wolframite-type MgWO4 [P2/c, monoclinic] by HSE => calculated band gap 4.88 eV; vs measured: band gap 4.06 eV (wolframite, monoclinic)